monoclinic GaAlO<sub>3</sub> (space group Cc); MACE-MPA-0 (machine-learned potential); formation energy per atom -2.53 eV/atom
Pt4GeSi3 (space group Pmn21), +3.6% biaxial strain in the (010) plane; DFT (PBEsol); N(E) within ~0.4 eV of E<sub>F</sub> 0.264 states/eV per atom; elastic strain energy 29.15 meV atom⁻¹; ⟨σ<sub>∥</sub>⟩ (tension positive) 7.939 GPa
tetragonal K<sub>2</sub>HgO<sub>2</sub> (space group I4/mmm), +1% [110] uniaxial strain; GW (G₀W₀@PBE); computed band gap 4.04 eV
monoclinic SiGe<sub>5</sub>N<sub>8</sub> (space group Pm); DFT (PBE); average electron effective mass 0.28 m₀
GeSi11 (space group P3m1), on the lattice of SnSi11; DFT (PBEsol); G<sub>Hill</sub> 59.18 GPa; VRH-averaged elastic modulus E 141.4 GPa; elastic constant C<sub>11</sub> 163.0 GPa; elastic constant C<sub>12</sub> 38.69 GPa; elastic constant C<sub>13</sub> 30.04 GPa
orthorhombic PSbO<sub>4</sub> (space group Cmmm); DFT (PBEsol); bulk modulus K 183 GPa [expt.: PSbO4 (monoclinic layered, P21/m): bulk modulus = 36 GPa (300 K, high-pressure powder XRD)]
tetragonal ScGa<sub>2</sub>AlN<sub>4</sub> (space group P-42m); HSEsol; computed band gap 3.83 eV
monoclinic In<sub>3</sub>Al<sub>2</sub>Sb<sub>5</sub> (space group C2); TPSS (remark: doubtful: it includes the strain energy of another functional's geometry); formation energy per atom -0.09 eV/atom
orthorhombic BGaAlP<sub>3</sub> (space group Imm2); DFT (PBEsol); ρ 3.241 g/cm³; average nearest-neighbour interatomic distance 2.194 Å; a 3.584 Å; lattice parameter b 3.602 Å; c lattice constant 15.91 Å; mean bond length between the B site and its 4 nearest neighbours 2.086 Å
AgTaO3 (space group R-3c), -0.75% uniaxial strain along [0001]; DFT (PBEsol); cell volume per atom 11.9 Å3/atom [expt.: unstrained AgTaO3 (R3c): volume = 12.10 Å³/atom (diffraction)]
L10 MnNi (space group P4/mmm), at a pressure of 9 GPa; DFT (r2SCAN) (remark: doubtful: the run may have ended in a false, metastable or unconverged electronic or spin state); N(E) within ~0.4 eV of E<sub>F</sub> 0.594 states/eV per atom; highest spin moment of any atom 3.578 μB
rock-salt HgSe (space group Fm-3m); DFT (PBEsol); elastic constant C<sub>44</sub> 19.66 GPa; ν<sub>H</sub> 0.361; longitudinal wave velocity of the polycrystalline aggregate 3.183 km s⁻¹; v<sub>t</sub> (polycrystal) 1.484 km s⁻¹; θ<sub>D</sub> from the mean sound velocity 175.3 K [expt.: HgSe (F-43m): Poisson's ratio = 0.361 (isotropic average of measured elastic constants); HgSe (zincblende, F-43m): Debye temperature = 151 K (from elastic constants, low-temperature limit)]
HgZnSTe (space group P-4m2); DFT (PBE); elastic constant C<sub>44</sub> 12.46 GPa; ν<sub>H</sub> 0.361; longitudinal wave velocity of the polycrystalline aggregate 3.219 km s⁻¹; v<sub>t</sub> (polycrystal) 1.503 km s⁻¹; θ<sub>D</sub> from the mean sound velocity 166.0 K
wurtzite CdSe (space group P6<sub>3</sub>mc); WC; computed smallest direct gap 0.693 eV [expt.: band gap = 1.7 eV (300 K)]
SnPbSe<sub>2</sub>, two-dimensional (2D) nanosheet; hybrid DFT (HSE06) (remark: doubtful); ionization energy 4.37 eV
cubic Au<sub>2</sub>CuSn (space group F-43m), at a pressure of 1.5 GPa; DFT (PBEsol); a 6.500 Å; ρ 13.94 g/cm³; average nearest-neighbour interatomic distance 2.815 Å; mean bond length between the Au site and its 8 nearest neighbours 2.815 Å
VNiSi (space group F-43m); DFT (PBEsol); formation energy per atom -0.36 eV/atom
InGa4P5 (space group R3m); GFN1-xTB (tight binding); cell volume per atom 23.0 Å3/atom
rhombohedral Co<sub>3</sub>PtSi<sub>4</sub> (space group R3), shear strain of +2.4% between the [0001] and [1-100] directions; DFT (PBEsol); computed band gap 0.00 eV
SnO, sheet, +4% uniaxial strain in its plane, at right angles to a shortest lattice vector, other dimensions held; WC; ionization energy 5.47 eV
zinc-blende ZnSe (space group F-43m), biaxially strained by -1.5% in the (001) plane; Stillinger-Weber (force field); cell volume per atom 22.4 Å3/atom [expt.: unstrained ZnSe (F-43m): volume = 22.55 Å³/atom (diffraction)]
cubic MnPtAgGe (space group F-43m), same cell size and shape as MnCoAgGe; DFT (PBE); computed band gap 0.00 eV
TiTaCo2 (space group P4/mmm); DFT (PBE); lowest zone-centre optic mode frequency (negative when imaginary) 114.3 cm-1
ZrTi3Ge4Si4 (space group C2); PET-MAD-S 1.6 (machine-learned potential); cell volume per atom 15.6 Å3/atom
TiSiO4 (space group C2221), on the lattice of GeSiO4; optB88-vdW (remark: doubtful); reciprocal of the direction-averaged inverse hole effective mass 2.886 m₀
TiW3C2 (space group P63/mmc); SevenNet-0 (machine-learned potential); elastic constant C<sub>44</sub> 21.87 GPa
hexagonal AgAlO<sub>2</sub> (space group P6<sub>3</sub>/mmc), (0001) plane strained biaxially by +1.5%, remaining dimensions unchanged; PBE+D3(BJ); elastic strain energy 5.624 meV atom⁻¹; ⟨σ<sub>∥</sub>⟩ (tension positive) 5.054 GPa
monoclinic SnWO<sub>5</sub> (space group Pm); DFT (PBE) (remark: doubtful); average electron effective mass 0.52 m₀
rhombohedral Nb<sub>3</sub>V<sub>3</sub>Sn<sub>2</sub> (space group R32); WC; lowest zone-centre optic mode frequency (negative when imaginary) 92.74 cm-1
Pt (space group Fm-3m), at 6 GPa; DFT (PBEsol); N(E) within ~0.2 eV of E<sub>F</sub> 1.714 states/eV per atom; Fermi-surface average of v<sub>F</sub> 4.498 10⁵ m/s; direction-averaged Drude plasma frequency 9.082 eV; orientation-averaged ρλ product 3.390 10⁻¹⁶ Ω m² [expt.: Pt (Fm-3m) at ambient pressure: plasma energy = 5.15 eV (Drude fit by eye to infrared optical constants)]
monoclinic NaOH, biaxially strained by +1% in the (001) plane; DFT (r2SCAN); cell volume per atom 10.6 Å3/atom [expt.: unstrained NaOH (P21/m): volume = 10.98 Å³/atom (diffraction)]
ilmenite CdSnO<sub>3</sub>; HSE06@PBE; computed band gap 2.68 eV [expt.: band gap = 3.07 eV (ilmenite)]